ordered Hg₀.₄Cd₀.₆S₀.₈Se₀.₂ (R3m), +1% biaxial strain parallel to (0001) / HISS / computed band gap 1.16 eV
MgPbF6 (Fm-3m) / PBEsol / computed band gap 2.84 eV
BeCd₅Te₆ (R3) / HSE06 / computed band gap 1.83 eV
ordered Mn₂Ga₀.₅Al₀.₅ (Cmmm), -3.6% biaxial strain parallel to (001) / HSE06 / computed band gap 0.00 eV
ordered Mg₀.₂₅Zn₀.₇₅Te (P4̄m2) / GW (G0W0@r2SCAN) / computed band gap 2.65 eV [lab value: Mg0.25Zn0.75Te (alloy, F-43m): band gap = 2.4 eV (UV-vis-NIR transmittance)]
CuAl₃P₂Se₂ (P4̄m2), +2% biaxial strain in (001), no Poisson relaxation / M06-SX / computed band gap 2.15 eV
Pb₂SnS₂Te (P3̄m1), uniaxial ε_[0001] = +2.4%, ε⊥ = 0 / PBEsol / computed band gap 0.00 eV
FrTl₂NbS₄ (I4̄2m) / HSE06 / computed band gap 3.35 eV
Y5InN6 (P2/m) / DD-RSH-CAM / computed band gap 1.76 eV
Ga4N3As (P3m1) / HSE12 / computed band gap 0.00 eV
Ta₂Sn (I4/mmm) / HSE12s / computed band gap 0.00 eV
BaO (P6₃/mmc) / HSE06 / computed band gap 3.48 eV [lab value: BaO (Fm-3m): band gap = 3.9 eV]
Heusler YAu₂In (Fm3̄m) / HISS / computed band gap 0.00 eV
La₄RuCu (Cmmm), fixed La₄RuIr cell / r2SCAN / computed band gap 0.00 eV
As₄O₇ (P1̄) / DD-r2SCANH / computed band gap 4.89 eV
CsRbHfCl2I4 (Cm) / HSE06 / computed band gap 3.41 eV
Li₂GeSe₂Te (Imm2), -1.5% biaxial strain parallel to (001) / GLLB-SC / computed band gap 2.05 eV
RhCu₂ (P3̄m1) / BEEF-vdW / computed band gap 0.00 eV
CaCu₂SiTe₄ (I4̄2m) / HSE06 / computed band gap 1.77 eV
MgCu₄Tl (F4̄3m) / WC / computed band gap 0.00 eV
La2AsTe (R-3m), +0.5% biaxial strain in the (11-20) plane / HSE06 / computed band gap 0.00 eV
Al5BN6 (P31m) / DD-RSH-CAM / computed band gap 6.74 eV
TiAg5 (P4/mmm), on the lattice of ZrAg5 / HISS / computed band gap 0.00 eV
A-type La₂O₃ / r2SCAN / computed band gap 4.24 eV [lab value: band gap = 5.5 eV]
ThSiSe (I4/mmm), shear strain of +4.5% between the [110] and [001] directions / HSE12s / computed band gap 0.00 eV
LaRu₂Si₂N (I4/mmm) / HISS / computed band gap 0.00 eV
ZnCdSb4 (Pc) / DD-r2SCANH+SOC / computed band gap 1.12 eV
Si₅C (P3m1), +1.6% biaxial strain in (0001), no Poisson relaxation / HSE06 / computed band gap 0.00 eV
Li₂AuCoO₄ (Pm) / PBEsol / computed band gap 0.41 eV
Mg3Pt2Au (P4/mmm), -0.75% biaxial strain in the (110) plane / r2SCAN-L / computed band gap 0.00 eV
rock-salt NaF / TPSSh / computed band gap 7.97 eV [lab value: band gap = 11.5 eV (approximate value)]
R-Nb₂O₅ / HSE06 / computed band gap 3.72 eV [lab value: Nb2O5 (orthorhombic, Pbam): band gap = 3.5 eV]